Computed values

CrAt2 [C2/m] by r2SCAN+rVV10 => in-plane conduction-band effective mass 0.89 m0, conduction-band density-of-states effective mass 2.2 m0, effective density of states in the conduction band at 300 K 8.2e+19 cm^-3, spacing of the two lowest conduction bands in the spin channel of the CBM 2.06 eV, effective mass of a hole (m*h) 2.2 m0, in-plane effective mass of holes 2.4 m0
CuMgSc4 [P4/mmm, #123] by r2SCAN => optical dielectric constant (real part, 633 nm) -1.3, imaginary dielectric function ε2(633 nm) 16
GaIrSn [I4/mmm, #139] by r2SCAN => minimum Ir–Ga interatomic distance 2.59 angstrom, minimum Ir–Sn interatomic distance 2.74 angstrom
Ba2F2O2 [C2/m, #12] by r2SCAN => hole effective mass along the a axis 1.7 m0, hole effective mass along [010] 4.1 m0
CuGaTi [Cmcm, #63] by r2SCAN => imaginary dielectric function ε2 (interband only) at 0.5 eV 33, imaginary dielectric function ε2 (interband only) at 0.75 eV 35, imaginary dielectric function ε2 (interband only) at 1 eV 28, imaginary dielectric function ε2 (interband only) at 1.25 eV 26, imaginary dielectric function ε2 (interband only) at 1.5 eV 24, imaginary dielectric function ε2 (interband only) at 2 eV 25
Bi2O14Sr3V3 [P-1, #2] by r2SCAN => Drude plasma energy ħΩ_p 0.94 eV, root-mean-square Fermi velocity 1.56 ×10⁵ m/s, product of resistivity and mean free path 88.4 ×10⁻¹⁶ Ω m², plasma frequency along the direction where it is lowest 0.13 eV, highest plasma frequency ωp in any direction 1.62 eV, electrical resistivity times electron mean free path (ρ·λ) for transport along the best axis 30.2 ×10⁻¹⁶ Ω m²
LiNi4Cd [F-43m] by r2SCAN => volume-normalized absorption cross section of a small nanosphere in water (400–700 nm) 19 μm²/μm³, volume-normalized absorption cross section of a small nanosphere in water (700–1350 nm) 4.5 μm²/μm³
Ag5In2Zn2 [P-1, #2] by r2SCAN => Ag 4d PDOS at EF (states/eV/Ag atom) 0.036, Zn 3d PDOS at EF (states/eV/Zn atom) 0.004, In 5s PDOS at EF (states/eV/In atom) 0.12, In 5p PDOS at EF (states/eV/In atom) 0.32
Au5Mg2Zn [Pbam, #55] by r2SCAN => volume-normalized absorption cross section of a small nanosphere in water (400–700 nm) 18 μm²/μm³, volume-normalized absorption cross section of a small nanosphere in water (700–1350 nm) 2.1 μm²/μm³
CuO6Rh3 [Cmmm, #65] by r2SCAN+U => largest sphere-integrated spin magnetisation 0.64 μB
La3O14Sb3Zn2 [R-3m, #166] by r2SCAN => conduction-band density-of-states effective mass 0.38 m0, effective density of states in the conduction band at 300 K 6e+18 cm^-3, energy offset of the second conduction band from the first 1.10 eV, effective mass of a hole (m*h) 1.7 m0, hole density-of-states effective mass 3.3 m0, effective DOS Nv (T = 300 K) 1.5e+20 cm^-3
CGeNbZr [P-3m1, #164] by r2SCAN => Zr 4d PDOS at EF (states/eV/Zr atom) 0.44, Nb 4d PDOS at EF (states/eV/Nb atom) 0.57, Ge 4s PDOS at EF (states/eV/Ge atom) 0.021, Ge 4p PDOS at EF (states/eV/Ge atom) 0.30, C 2p PDOS at EF (states/eV/C atom) 0.077
Ag9Cu [P4/mmm, #123] by r2SCAN (remark: metallic, and in good metals electrons carry most of the heat) => bulk-to-shear modulus ratio 3.58, P-wave velocity VP 3.78 km s⁻¹, transverse speed of sound 1.71 km s⁻¹, Debye sound velocity vD 1.92 km s⁻¹, Debye temp. 224 K, κ_min 0.61 W/(m·K)
C16H16Cl2N4O6 [P-1, #2] by r2SCAN with spin–orbit coupling => spin-orbit-induced spin splitting in the valence band 0.00 meV, α (VB spin splitting) 0.00 eV Å, spin-splitting energy ΔE (CB) 0.00 meV, conduction-band spin-splitting coefficient α 0.00 eV Å
GeSe2SiZr2 [P-4m2, #115] by r2SCAN => bulk modulus K 106 GPa
CaIn6Pd4 [P-6m2, #187] by r2SCAN => EFG tensor eigenvalue Vzz for Ca -1.11 ×10²¹ V/m², EFG asymmetry (Ca) 0.00, abs(CQ) for Ca 1.09 MHz, highest-frequency Ca NQR line 0.234 MHz
Ag2Li2S4Ti [I-42m, #121] by r2SCAN => conduction-band density-of-states effective mass 3.4 m0, effective density of states in the conduction band at 300 K 1.5e+20 cm^-3, energy offset of the second conduction band from the first 0.10 eV, effective mass of a hole (m*h) 0.93 m0, hole density-of-states effective mass 2.8 m0, effective DOS Nv (T = 300 K) 1.2e+20 cm^-3
AgCs2P [Cmcm, #63] by r2SCAN+rVV10 => bulk-to-shear modulus ratio 2.70, P-wave velocity VP 2.59 km s⁻¹, transverse speed of sound 1.29 km s⁻¹, Debye sound velocity vD 1.45 km s⁻¹, Debye temp. 133 K, κ_min 0.28 W/(m·K)
CrFe3Sb4 [P-3m1, #164] by HSE06 => computed bandgap 0.0 eV
As2BaPd5 [Immm, #71] by r2SCAN => electronic DOS at the Fermi energy 0.66 per eV per atom
Ba2Y2Zn8O13 [Cm] by r2SCAN => effective electron mass at 21° to the [101] direction 0.50 m0, electron effective mass perpendicular to that direction 0.41 m0
TbCoGe [Pnma] by r2SCAN => stiffness matrix element C44 74.9 GPa, stiffness matrix element C55 58.5 GPa, stiffness matrix element C66 70.1 GPa
Al9Co2Eu [P6/mmm, #191] by r2SCAN => volume per atom 17 Å^3/atom [experiment: volume = 17.40 Å³/atom (293 K, diffraction)]
Ac2AgRbS4 [Cmcm, #63] by r2SCAN+rVV10 => Rb 4p electron count per atom (filled states) 6.0, mean energy of the filled rubidium 4p states measured from the valence band edge -10.08 eV, Ag 4d electron count per atom (filled states) 9.8, mean energy of the filled silver 4d states measured from the valence band edge -3.19 eV, Ac 6d electron count per atom (filled states) 1.8, Ac 5f electron count per atom (filled states) 0.5
scheelite-type sodium periodate by r2SCAN => effective mass of electrons 0.59 m0
YAgZn [C2/m] by r2SCAN => volume per atom 21 Å^3/atom
PSi2Zr6 [P-62m, #189] by r2SCAN => bulk resistivity times mean free path along the axis where the product is largest 70.5 ×10⁻¹⁶ Ω m²
Mn2NbNi9 [P4/mmm, #123] by r2SCAN => reflectance dip wavelength 650 nm, reflectance at the local minimum of the reflection spectrum 59 %
O7Sn2Sr3 [I4/mmm, #139] by GW (G0W0 from r2SCAN) => computed minimum direct band gap 5.03 eV, quasiparticle weight at the valence band maximum 0.77, Z factor at the conduction band edge 0.84, computed Eg^SOC 4.57 eV, computed smallest same-k valence-to-conduction gap with SOC 5.02 eV
Pd5Sc6Si [Cmmm, #65] by r2SCAN => imaginary dielectric function ε2 (interband only) at 0.5 eV 98, imaginary dielectric function ε2 (interband only) at 0.75 eV 40, imaginary dielectric function ε2 (interband only) at 1 eV 21, imaginary dielectric function ε2 (interband only) at 1.25 eV 12, imaginary dielectric function ε2 (interband only) at 1.5 eV 10, imaginary dielectric function ε2 (interband only) at 2 eV 7.1
GdAtCl2 [C2/m] by r2SCAN+rVV10 => computed bandgap 2.7 eV
BrI2Rb [Pnma, #62] by r2SCAN+rVV10 => computed bandgap 2.1 eV